Calculated properties

Li2NbBiO6 (space group R-3, rhombohedral) by PBE → ΔEf -1.89 eV/atom
Co2AgCu (space group Cm, monoclinic) by PBEsol → ΔEf 0.32 eV/atom
Ga3As2Sb (space group P3m1, trigonal) by PBEsol → ΔEf -0.22 eV/atom
ordered Sc0.625Al0.125In0.25N (space group P2, monoclinic) by r2SCAN (remark: doubtful: it includes the strain energy of another functional's geometry) → ΔEf -1.48 eV/atom
La2YScO6 (space group R3) by PW91 (remark: doubtful: it includes the strain energy of another functional's geometry) → ΔEf -3.59 eV/atom
mohite (dicopper tin trisulfide) by LDA (remark: doubtful: it includes the strain energy of another functional's geometry) → ΔEf -0.45 eV/atom; vs expt.: formation enthalpy -263.8 kJ/mol (powder, measured enthalpy of 2CuS + SnS reaction)
Hf3S5Te (space group Cm, monoclinic), 2D slab, number of layers: 1 by LDA (remark: doubtful: it includes the strain energy of another functional's geometry) → ΔEf -1.50 eV/atom
TlBiCl4 (space group Cmmm, orthorhombic) by PBE (remark: doubtful: it includes the strain energy of another functional's geometry) → ΔEf -1.01 eV/atom
YInZn2Si2N6 (space group P1, triclinic) by PBE (remark: doubtful: it includes the strain energy of another functional's geometry) → ΔEf -0.69 eV/atom
TiC2O6 (space group C222, orthorhombic) by SevenNet-l3i5 (machine-learned potential) → ΔEf -1.52 eV/atom
SrCdF4 (space group R-3m) by PET-MAD-S 1.6 (machine-learned potential) → ΔEf -3.38 eV/atom
ordered Mg0.5Zn0.5O (space group P3m1, trigonal) by PBE → ΔEf -2.03 eV/atom
ordered Sc2Se0.5Te2.5 (space group Cm, monoclinic) by rVV10 → ΔEf -1.10 eV/atom
tetradymite-type Sb2SeTe2 (space group R-3m), sheet, 1 layer by r2SCAN+D4 (remark: doubtful: it includes the strain energy of another functional's geometry) → ΔEf -0.15 eV/atom
t-hafnium oxide by LAK (remark: doubtful: it includes the strain energy of another functional's geometry) → ΔEf -3.89 eV/atom; vs expt.: HfO2 (phase not stated): formation enthalpy -1120 kJ/mol, or -3.87 eV/atom (298 K)
matlockite-type barium hydride chloride by PET-OMAD-S (machine-learned potential) → ΔEf -1.64 eV/atom
Rb2AgInBr6 (space group Fm-3m, cubic) by PBEsol → ΔEf -1.24 eV/atom
Mg2ZnCd3O6 (space group Cm, monoclinic) by PBE (remark: doubtful: it includes the strain energy of another functional's geometry) → ΔEf -1.51 eV/atom
PtCu5 (space group C2/m, monoclinic) by AM05 (remark: doubtful: it includes the strain energy of another functional's geometry) → ΔEf -0.05 eV/atom
ordered InCl0.5I0.5 (space group C2/m, monoclinic) by LAK (remark: doubtful: it includes the strain energy of another functional's geometry) → ΔEf -0.93 eV/atom
Cu2TlSe2 (space group I4/mmm) by WC (remark: doubtful: it includes the strain energy of another functional's geometry) → ΔEf -0.23 eV/atom; vs expt.: formation enthalpy -118.6 kJ/mol (298 K, EMF of cells with a Cu+ solid electrolyte)
La2Bi (space group I4/mmm) by PBEsol → ΔEf -0.78 eV/atom
WSiC2 (space group R3m) by PET-MAD-S 1.6 (machine-learned potential) → ΔEf 0.21 eV/atom
ordered Cd0.5Zn0.5S (space group R3m, rhombohedral) by PBEsol → ΔEf -0.68 eV/atom